Simulation summary

GaAlB<sub>2</sub>N<sub>4</sub> (space group R3m) (-1% equibiaxial strain in (0001)) was studied in LAK, where its volume equals 8.4 Å³/atom.

SnCl<sub>3</sub> (space group C2/m) was studied in r2SCAN+D3(BJ), where its volume equals 34.3 Å³/atom.

Within r2SCAN, epsilon-Au<sub>3</sub>In (+0.75% equibiaxial strain in (001)) is found to have a volume of 18.5 Å³/atom. When unstrained Au3In (Pmmn) is measured, the volume is 17.98 Å³/atom (diffraction).

Within HSE12s, cubic perovskite BaMoO<sub>3</sub> (space group Pm-3m) (uniaxial strain ε = -0.5% along [001]) is found to have a volume of 12.8 Å³/atom.